First-principles data

1. AlB2-type hafnium diboride, (10-11) surface plane, slab thickness = 6.4 Å: HSE03 (remark: doubtful: it includes the strain energy of another functional's geometry) surface energy γ 3.13 J/m^2
2. S4Sn3Te4Ti in C2/m: DFT-LDA DOS within ~0.4 eV of EF 0.401 states/eV per atom
3. Sn2TiO4 (tin titanium oxide) in P4_2/mbc, Na_Sn center, sublattice concentration 1/8: DFT-LDA (remark: doubtful: it includes the strain energy of another functional's geometry) energy of substitution -0.37 eV
4. S7SeSn3Zr in Pm, V_S× center (site 6 of 7), cell size N_atoms = 36: r2SCAN+D3(BJ) mean outward NN displacement Δr around the defect 0.145 Å, largest displacement of a host atom 0.391 Å
5. PdAu2 intermetallic in R-3m, (11-20) surface plane, slab thickness = 5.7 Å: r2SCAN meta-GGA DOS within ~0.2 eV of EF 0.526 states/eV per atom
6. Hf2RuAu6 intermetallic in C2/m, (001) surface plane, slab thickness = 6.2 Å: MVS work function φ 4.58 eV
7. Ag2Se2SnTe in Cmc2_1, (010) surface plane, slab thickness = 11.3 Å: HSE06 hybrid DFT average distance from each atom to its closest neighbor 2.585 Å, film thickness (nucleus to nucleus) 9.556 Å, shortest nearest-neighbor distance 2.485 Å
8. Mg3AgIn12 intermetallic in P4/mmm, V_In× center (site 1 of 5), vs. pure elements, 32 atoms/cell: r2SCAN meta-GGA formation enthalpy 0.39 eV
9. AsP5, P_As× center in a sheet, cell size N_atoms = 30: HSE06 hybrid DFT distance between the outermost atomic planes 3.006 Å, mean outward NN displacement Δr around the defect -0.059 Å, largest displacement of a host atom 0.106 Å
10. K2TaNbO6 (potassium tantalum niobium oxide) in Cm, Mo_Ta center, sublattice concentration 1/4: r2SCAN meta-GGA energy of substitution 4.04 eV
11. HfV8Mo2W in P3m1: TM (remark: doubtful: it includes the strain energy of another functional's geometry) energy of mixing ΔE_mix (reference states: HfV8W3 and HfV8Mo3, both in space group P3m1) -0.558 meV atom⁻¹
12. As3In7P4 in Cm: HSE06 hybrid DFT calculated largest Eg near the Fermi energy 0.878 eV, calculated ε(lowest unoccupied) − ε(highest occupied) 0.878 eV
13. 2H-barium nickelate, Mg_Ni center, sublattice concentration 1/6: DFT (PBEsol) energy of substitution -0.86 eV
14. Mg6W3O14N in Cm, close pair: DFT (PBEsol) (remark: doubtful: two programs disagree under PBEsol) defect–defect interaction energy (negative if attractive) -2.696 eV
15. AsCo2Te2 in P6_3/mmc, sheet, 2-layer-thick film: r2SCAN+rVV10 DOS within ~0.2 eV of EF 0.439 states/eV per atom
16. Ru2Al11Pb intermetallic in P1, middle one of the dopant pairs: DFT (PBEsol) (remark: doubtful: the average over energy may be far from the value at the Fermi level itself, and can even change the other way) DOS within ~0.4 eV of EF 0.303 states/eV per atom
17. Nb8Mn in I4/mmm: HSE06 hybrid DFT calculated band-gap energy 0.00 eV
18. CaZn2Sn2 in Fmmm: r2SCAN meta-GGA crystallographic density Dx 5.824 g cm⁻³, average distance from each atom to its closest neighbor 2.752 Å, mean interatomic distance between tin and its 8 nearest neighbouring atoms 3.002 Å
19. PdNiSb (palladium nickel antimonide) in F-43m: HSE06 hybrid DFT (remark: doubtful: it includes the strain energy of another functional's geometry) heat of formation -0.31 eV per atom
20. GaBiTe2 in R-3m, (10-10) surface, 7.6 Å film: r2SCAN meta-GGA ionization potential (IP) 4.75 eV
21. Y4NbN5 in I4, (110) surface, 5.3 Å film: DFT (PBEsol) surface energy γ 1.88 J/m^2
22. lithium orthotantalate in I-43m, V_O× center (next to 5 Li and 1 Ta), cell size N_atoms = 32: LAK calculated largest Eg near the Fermi energy 3.369 eV, calculated ε(lowest unoccupied) − ε(highest occupied) 1.489 eV; vs experiment: undoped Li3TaO4 (alloy, Fm-3m): band gap = 4.65 eV
23. Ca3CdO2S2 in Pmm2: r2SCAN+D4 calculated band-gap energy 1.99 eV
24. RuCo3 intermetallic in P-3m1, (10-10) surface plane, slab thickness = 6.7 Å: HSEsol DOS within ~0.2 eV of EF 0.426 states/eV per atom, spin polarization ratio near the Fermi energy -22.26 %, largest atomic spin magnetic moment 2.155 Bohr magnetons